Calculated properties

According to PBEsol, calcite CaCO₃ (space group R3̄c) (at 2.5 GPa) has a bulk modulus of 93 GPa. Experimentally, CaCO3 (calcite, R-3c) at ambient pressure has a bulk modulus of 76.8 GPa (isotropic polycrystalline average).
According to PBEsol, In₄TeN₃ (space group Pm3̄m) has a bulk modulus of 99 GPa.
According to PET-OMat-S (machine-learned potential), ScAgAu (space group I4mm) has a bulk modulus of 101 GPa.
At the PBEsol level, Hf₂As (space group I4/mmm) shows a bulk modulus of 132 GPa.
According to PBEsol, Sn2SSeTe2 (space group C2) has a bulk modulus of 17 GPa.
At the PET-OMat-S (machine-learned potential) level, Zr₂Ru₃Si (space group R3̄m) shows a bulk modulus of 184 GPa.
At the PBEsol level, SnGeSi₃ (space group R3m) shows a bulk modulus of 71 GPa.
According to HISS, ZnIn₃AsTe₄ (space group P1) has a bulk modulus of 34 GPa.
According to PBEsol, Sc₂NiAl (space group Pmm2) has a bulk modulus of 85 GPa.
At the MACE-MPA-0 (machine-learned potential) level, Zn₂HfSnO₆ (space group R3) shows a bulk modulus of 152 GPa.
At the PBEsol level, TaMoCuPt (space group Pmmm) shows a bulk modulus of 245 GPa.
At the SevenNet-0 (machine-learned potential) level, Mg₃Cu₂Ag₃ (space group P6̄2m) shows a bulk modulus of 70 GPa.
According to PBEsol, LaZr2Ni (space group P4/mmm) has a bulk modulus of 79 GPa.
According to PET-OMAD-S (machine-learned potential), NaH (space group Fm3̄m) has a bulk modulus of 22 GPa. As measured, it has a bulk modulus of 19.4 GPa (powder, high-pressure X-ray diffraction).
At the HSE06 level, AuCu₄In (space group F4̄3m) shows a bulk modulus of 111 GPa.
According to r2SCAN, IrPdSi (space group F4̄3m) has a bulk modulus of 229 GPa.